First-principles data

| crystal | symmetry | system | functional | result | measured |
|---|---|---|---|---|---|
| B2Ni7Sc3 | R-3m | - | DFT (r2SCAN) | bulk modulus B0 171 GPa | - |
| BrCdPZn | Pna21 | - | DFT (r2SCAN) | atomic volume 26.3 Å^3/atom | - |
| CoTaTe2 | P21/c | - | DFT (r2SCAN) | ρ_calc 8.56 g cm⁻³; decomposition energy (negative if stable) 92 meV per atom; E_coh per atom 4.61 eV atom⁻¹; D(EF) 0.18 per eV per atom | - |
| Ir6W | P63/m | - | DFT (r2SCAN) | G 157 GPa; elastic modulus 414 GPa | - |
| Lu2N3Y | P-3m1 | (10-12) surface | DFT (r2SCAN) | surface energy per unit area 1.24 J m⁻² | - |
| As4K4Mg2Si | I-42m | - | DD-r2SCANH with spin-orbit coupling | calculated band-gap energy 2.59 eV | - |
| B3C21KNa3 | Cm | - | DFT (r2SCAN) | atomic volume 11.2 Å^3/atom | - |
| Be2Pd3Sr | P6/mmm | - | DFT (r2SCAN) | bulk modulus B0 113 GPa | - |
| liebenbergite (nickel orthosilicate) | - | - | DFT (r2SCAN) | magnetization M 0.00 μ_B/atom | - |
| As2Te3 | P21/c | - | r2SCAN+D4 | atomic volume 31.4 Å^3/atom | As2Te3 (C2/m): volume = 28.35 Å³/atom (300 K, diffraction) |
| O32PtTi15 | Fmmm | - | DFT (r2SCAN) | magnetization M 0.00 μ_B/atom | - |
| B2Br24Cl6F8GaRb31 | R3m | gap: HSE06 | the Bethe-Salpeter equation (on r2SCAN's bands) | BSE-calculated electron–hole binding energy of the lowest-lying spin-singlet exciton 1.591 eV; E(first bright exciton) − E(S1) 0.000 meV; offset above S1 of the lowest singlet exciton that is not optically dark 0.000 meV; total oscillator strength f_tot of the first bright exciton 0.16 per nm³; oscillator strength f of the lowest-energy bright exciton, maximized over light polarization 0.5 per nm³; energy of the lowest singlet exciton relative to the lowest triplet 1238.5 meV | - |